Simulation summary

Q: What does DFT-r2SCAN give for TiWN2 in P-6m2?
A: The heat of formation is -1.16 eV per atom.

Q: What does DFT-r2SCAN give for HfTaC2 in R-3m?
A: The modulus of rigidity (G) is 220 GPa and the elastic modulus is 528 GPa.
Experiment gives HfTaC2 (alloy, Fm-3m) a Young's modulus of 559.3 GPa.

Q: What does MS2 give for AuIn2 in Fm-3m?
A: The net spin moment is 0.00 Bohr magnetons per atom.

Q: What does DFT-r2SCAN give for NaSc2S3 in P63/mmc?
A: The calculated energy gap is 0.00 eV.

Task: estimate the DFT-HSE06 result for LiGaZrSn2Ta2O13 in C2221.
Answer: average volume per atom 11.4 A^3/atom

Q: What does DFT-r2SCAN give for YScSeS in R3m?
A: The net spin moment is 0.00 Bohr magnetons per atom.

Task: estimate the HSE06+D3 result for Cs3LiAg2TeS2 in P21/m.
Answer: calculated energy gap 2.07 eV

Task: estimate the HSE06+D3 result for W3O8(SO4) in P1.
Answer: average volume per atom 12.8 A^3/atom

Task: estimate the r2SCAN+U, scaled to measurement result for ilmenite-type MgSnO3 in R-3.
Answer: r²SCAN+U emission energy E_em of Mn²⁺ 1.91 eV

Task: estimate the DFT-r2SCAN result for La31SnO32Se8S16 in Cmm2.
Answer: average volume per atom 20.5 A^3/atom

Task: estimate the DFT-r2SCAN result for ordered Ga0.25Al0.75Sb in I-42m.
Answer: bulk modulus K 55 GPa

Q: What does DFT-r2SCAN give for YNi4Zn in Cmmm?
A: The modulus of rigidity (G) is 68 GPa and the elastic modulus is 178 GPa.